First-principles data

When Ge3Ir2S3 in R-3, No. 148 (spin polarization neglected) is calculated with GGA-PBE, the mean atomic volume is 18.6 Å³/atom.

We ran r2SCAN+rVV10 on Rb2HgSe2 in Ibam, No. 72 and found that its mean atomic volume is 34.8 Å³/atom.

We ran r²SCAN on Be4UN4 in I4/m and found that its mean atomic volume is 8.5 Å³/atom.

We ran r2SCAN+rVV10 on Li2PtSe2 in C2/m, No. 12 and found that its mean atomic volume is 18.4 Å³/atom.

We ran r²SCAN on CsCuCl3 in P6122 and found that its mean atomic volume is 27.8 Å³/atom. Measurements on CsCuCl3 (P6122) find a volume of 26.94 Å³/atom (diffraction).

When ZnCo4O5 in P-4m2, No. 115 is calculated with r2SCAN+U, the mean atomic volume is 11.9 Å³/atom.

When Ca3Ir4Si4 in I-43m, No. 217 is calculated with GGA-PBE, the mean atomic volume is 18.9 Å³/atom. As measured, it has a volume of 18.55 Å³/atom (diffraction).

When Ba3Y4O9 in R3 is calculated with r²SCAN, the mean atomic volume is 17.0 Å³/atom.

When PbZn2O4 in Imma, No. 74 is calculated with r²SCAN, the mean atomic volume is 12.3 Å³/atom.

We ran GGA-PBE on KLaSe4 in P4/nbm, No. 125 and found that its mean atomic volume is 29.7 Å³/atom.

We ran GGA-PBE on Gd4ZnAl in Pmc21, No. 26 and found that its mean atomic volume is 26.9 Å³/atom.

When KBiO2 in C2/c, No. 15 is calculated with GGA-PBE, the mean atomic volume is 20.4 Å³/atom. When KBiO2 (C2/c) is measured, the volume is 18.92 Å³/atom (diffraction).

We ran r2SCAN+U on aluminum vanadate in Imma, No. 74 (spin polarization neglected) and found that its mean atomic volume is 9.5 Å³/atom.

When discandium carbide in P63mc, No. 186 is calculated with r2SCAN+rVV10, the mean atomic volume is 17.8 Å³/atom.

When Zr2Co3Al in P-3m1, No. 164 is calculated with r²SCAN, the mean atomic volume is 14.8 Å³/atom.

When ErNiGa in Pnma, No. 62 is calculated with GGA-PBE, the mean atomic volume is 17.7 Å³/atom.

When Sc2RuB6 in Cmmm is calculated with GGA-PBE, the mean atomic volume is 9.6 Å³/atom.

When Rb3Mn2O8 in R-3m, No. 166 is calculated with r²SCAN, the mean atomic volume is 17.1 Å³/atom.

When iron oxyfluoride in P213, No. 198 is calculated with r2SCAN+U, the mean atomic volume is 10.2 Å³/atom.

We ran r2SCAN+rVV10 on ordered Zr0.5Ti0.5Se2 in P2/m, No. 10 and found that its mean atomic volume is 23.9 Å³/atom. In experiments on Zr0.5Ti0.5Se2 (P2/m), the volume is 23.13 Å³/atom (diffraction).

When IrTe6Br3 in R-3c, No. 167 is calculated with r2SCAN+D4, the mean atomic volume is 31.4 Å³/atom.

We ran r2SCAN+rVV10 on Eu3SnI2 in P-3m1, No. 164 and found that its mean atomic volume is 35.1 Å³/atom.

When LuFeCo in P4122, No. 91 is calculated with r²SCAN, the mean atomic volume is 15.3 Å³/atom.

When TiVO4 in Cmc21, No. 36 is calculated with r2SCAN+rVV10, the mean atomic volume is 11.6 Å³/atom.

We ran r²SCAN on VRu2Pd in P63/mmc, No. 194 and found that its mean atomic volume is 14.0 Å³/atom.

When C2NSCl2F in P212121 is calculated with r2SCAN+D4, the mean atomic volume is 19.8 Å³/atom. Experiment gives it a volume of 20.56 Å³/atom (193 K, diffraction).

We ran r²SCAN on Hf5Sn2Te3S9 in Cm, No. 8 and found that its mean atomic volume is 28.0 Å³/atom.

When copper monotelluride in Pmmn, No. 59 (spin polarization neglected) is calculated with GGA-PBE, the mean atomic volume is 25.5 Å³/atom. In experiments on CuTe (Pmmn), the volume is 21.37 Å³/atom (diffraction).

We ran GGA-PBEsol on Co3Ni in P63/mmc, No. 194 and found that its mean atomic volume is 10.4 Å³/atom.

When potassium metaphosphate in Cmc21, No. 36 is calculated with r2SCAN+rVV10, the mean atomic volume is 15.7 Å³/atom. Measurements on KPO3 (Pnma) find a volume of 17.11 Å³/atom (diffraction).

When Cs2GeBr6 in Fm-3m, No. 225 is calculated with r2SCAN+rVV10, the mean atomic volume is 33.3 Å³/atom.

We ran r²SCAN on NaScSe2 in Cmmm, No. 65 and found that its mean atomic volume is 22.7 Å³/atom.